{"compound": "rhombohedral B4C", "space_group": "R-3m", "method": "HSE06+D3", "Debye temperature [K]": 1473, "measured": "Debye temperature = 1370 K (calorimetric)"}
{"compound": "LiNbO3-type LiTaO3", "method": "DFT-HSE06", "Debye temperature [K]": 533, "measured": "Debye temperature = 452 K (diffraction, tantalum-rich crystal, X-ray Debye-Waller factor)"}
{"compound": "spinel LiTi2O4", "space_group": "Fd-3m", "method": "r²SCANh", "Debye temperature [K]": 626, "measured": "Debye temperature = 700 K (normal spinel, ceramic, 0 K, calorimetric, heat-pulse calorimetry)"}
{"compound": "Ti3SiC2", "space_group": "P6_3/mmc", "method": "HSEsol", "Debye temperature [K]": 865, "measured": "Debye temperature = 804 K (polycrystal, from elastic constants)"}
{"compound": "H-phase Ti2AlC", "method": "HSE06+D3", "Debye temperature [K]": 809, "measured": "Debye temperature = 741 K (polycrystal, from elastic constants, resonant ultrasound spectroscopy)"}
{"compound": "rock salt NaCl", "method": "PBE0", "Debye temperature [K]": 313, "measured": "Debye temperature = 320 K (near absolute zero)"}
{"compound": "PtAs2", "space_group": "Pa-3", "method": "r²SCANh", "Debye temperature [K]": 398, "measured": "Debye temperature = 325 K (approximate)"}
{"compound": "Cu3Mg(OH)6Cl2", "space_group": "P-3m1", "method": "r²SCANh", "Debye temperature [K]": 437}